Calculated properties

CeHf7O16 in P-1, No. 2 was studied in r2SCAN, where its volume equals 12 Å³/atom. Within r²SCANh, Bi5Ti2Ta15Nb2O54 in P1 is found to have a theoretical band gap of 3.8 eV. The (10-1) surface of Sc2TiN3 in C2/m was studied in r2SCAN, where its surface energy equals 1.4 J/m2. Within G0W0 from r²SCAN (with r²SCAN's spin-orbit coupling added), BiSbSiO6 in P312, No. 149 is found to have a theoretical least direct gap by G0W0 with spin-orbit coupling of 4.37 eV and a theoretical excess of the least direct gap over the band gap by G0W0 with spin-orbit coupling of 0.22 eV. Within r2SCAN, Hf2Ni12P7 in P-6, No. 174 is found to have a shear modulus of 79 GPa and a Young's modulus of 210 GPa. Ba4Sr3O2(O2)5 in C2/m, No. 12 was studied in HSE06, where its energy of formation equals -2.0 eV/atom. Within r2SCAN, UAl3 in Pm-3m, No. 221 is found to have a net moment of 0.0 μB/atom. Within r²SCAN+U ΔSCF, scaled to measurement, Rb4Sr2ZrNbO7N in P1 is found to have an estimated energy of Ce³⁺'s lowest 4f-5d absorption of 2.12 eV. RbV4O10 in C2/m, No. 12 was studied in r2SCAN, where its shear modulus equals 34 GPa and its Young's modulus equals 87 GPa. Within r²SCAN+rVV10, GdBi17As6Te18 in P1, No. 1 is found to have a bulk modulus of 29 GPa. Within HSE06, CrNbO4 in P-421m is found to have a theoretical band gap of 3.6 eV. Experiment gives CrNbO4 (alloy, P42/mnm) a band gap of 2.39 eV (UV-vis diffuse reflectance). Within r2SCAN, hexagonal CaAl2O4 is found to have a density of 2.94 g/cm³, an energy above competing phases of 20 meV/atom and a cohesive energy of 6.25 eV/atom. Experimentally, CaAl2O4 (orthorhombic) has a density of 2.98 g/cm³ (single crystal).